{"formula": "SbO2", "sg": "#136", "xc": "a Pourbaix diagram (r2SCAN, with tabulated energies of ions and oxides)", "largest driving force to decompose in water at pH 2 from 0.9 to 1.5 V [eV per atom]": 0.49}